Simulation summary

Q: What does r²SCAN give for AlSiSe (R-3m, rhombohedral)?
A: The ΔEf is -0.59 eV atom⁻¹.

Q: What does r2SCAN+rVV10 give for BaIn (Cmcm)?
A: The ΔEf is -0.59 eV atom⁻¹.

Q: What does r2SCAN+rVV10 give for K4Hf5O12 (P-3m1, trigonal)?
A: The ΔEf is -3.29 eV atom⁻¹.

In the lab, GaP (F-43m) shows a formation enthalpy of -103.2 kJ/mol (298 K, tin solution calorimetry).
Task: estimate the r2SCAN+rVV10 result for wurtzite GaP (P63mc).
Answer: ΔEf -0.51 eV atom⁻¹

Q: What does r2SCAN+rVV10 give for Sc6In2O (P-3m1, trigonal)?
A: The ΔEf is -1.09 eV atom⁻¹.

Task: estimate the r²SCAN result for HfTaMn (Imma, orthorhombic).
Answer: ΔEf -0.06 eV atom⁻¹

Task: estimate the GGA-PBEsol result for Pd5B (P2_1/c, monoclinic).
Answer: ΔEf -0.23 eV atom⁻¹

Q: What does r²SCAN give for HfTaSe (P4/nmm, tetragonal)?
A: The ΔEf is -0.87 eV atom⁻¹.

Task: estimate the r²SCAN result for CsCl-type LaAg (Pm-3m, cubic).
Answer: ΔEf -0.26 eV atom⁻¹

Task: estimate the GGA-PBEsol result for Y2SeS (R3m, rhombohedral).
Answer: ΔEf -2.02 eV atom⁻¹

Task: estimate the r²SCAN result for PrAuAl2 (R-3m, rhombohedral).
Answer: ΔEf -0.67 eV atom⁻¹

Q: What does revTPSS give for BaMg8Al4 (I4/mmm, tetragonal)?
A: The ΔEf is -0.08 eV atom⁻¹.

Q: What does r²SCAN give for BaInF5 (P2_12_12_1, orthorhombic)?
A: The ΔEf is -3.42 eV atom⁻¹.

Q: What does r²SCAN give for MgAg7Zn4 (P-1, triclinic)?
A: The ΔEf is -0.06 eV atom⁻¹.

As measured, Th5Sn3 (P63/mcm) has a formation enthalpy of -510.4 kJ/mol (298 K, direct synthesis calorimetry).
Q: What does r2SCAN+rVV10 give for Th5Sn3 (P63/mcm)?
A: The ΔEf is -0.57 eV atom⁻¹.

Task: estimate the HSE result for Ca2GdO3 (P-3m1, trigonal).
Answer: ΔEf -2.88 eV atom⁻¹

Task: estimate the GGA-PBEsol result for Zr3Ge2 (P4/mbm, tetragonal).
Answer: ΔEf -0.91 eV atom⁻¹

Task: estimate the r²SCAN result for Pd2CuIn (I4/mmm).
Answer: ΔEf -0.44 eV atom⁻¹

Q: What does r2SCAN+rVV10 give for Ba3Mg2Bi4 (C2/m, monoclinic)?
A: The ΔEf is -0.93 eV atom⁻¹.

Q: What does r²SCAN give for LiTa5Ru6 (Immm, orthorhombic)?
A: The ΔEf is -0.42 eV atom⁻¹.

Q: What does r²SCAN give for LaRu2SiC (Cmcm, orthorhombic) (spin polarization neglected)?
A: The ΔEf is -0.61 eV atom⁻¹.

Task: estimate the r2SCAN+rVV10 result for ScIrSb (F-43m).
Answer: ΔEf -0.95 eV atom⁻¹

Q: What does r2SCAN+U give for SmCrO3 (Pnma)?
A: The ΔEf is -3.20 eV atom⁻¹.

Q: What does r²SCAN give for Mg3MnNi2 (Fd-3m, cubic)?
A: The ΔEf is -0.17 eV atom⁻¹.

Q: What does r²SCAN give for NiCuAl (Cmcm, orthorhombic)?
A: The ΔEf is -0.41 eV atom⁻¹.

Task: estimate the r²SCAN result for ScHf4NbSi4 (Pm, monoclinic).
Answer: ΔEf -0.81 eV atom⁻¹

Task: estimate the r²SCAN result for TaFeB (P-62m, hexagonal).
Answer: ΔEf -0.56 eV atom⁻¹

Task: estimate the r²SCAN result for Sr5Ta4O15 (P-3m1, trigonal).
Answer: ΔEf -3.31 eV atom⁻¹

Task: estimate the r2SCAN+rVV10 result for Sc2Ta3Ge4 (P21/c).
Answer: ΔEf -0.71 eV atom⁻¹

Task: estimate the r²SCAN result for K7Au3O2 (I4/mmm, tetragonal).
Answer: ΔEf -0.73 eV atom⁻¹

Task: estimate the r²SCAN result for Ag8In3 (C2/m, monoclinic).
Answer: ΔEf -0.05 eV atom⁻¹

In experiments on SbTeI (C2/m), the formation enthalpy is -55.9 kJ/mol (at 298 K, by electromotive force measurements).
Q: What does r2SCAN+D4 give for SbTeI (P3m1)?
A: The ΔEf is -0.26 eV atom⁻¹.